Computed values

TiWMoAl [F$\bar{4}$3m, cubic] by SevenNet-l3i5 (machine-learned potential) -> volume per atom 15.7 Å³/atom
ZnSe, -1% biaxial strain in the (001) plane by Stillinger-Weber (force field) -> volume per atom 22.6 Å³/atom; vs experiment: unstrained ZnSe (F-43m): volume 22.55 Å³/atom (diffraction)
YScAlN$_3$ [P3m1, trigonal] by DFT (LDA) -> volume per atom 11.0 Å³/atom
VW3N4 [P-6m2] by DFT (r2SCAN) -> volume per atom 9.8 Å³/atom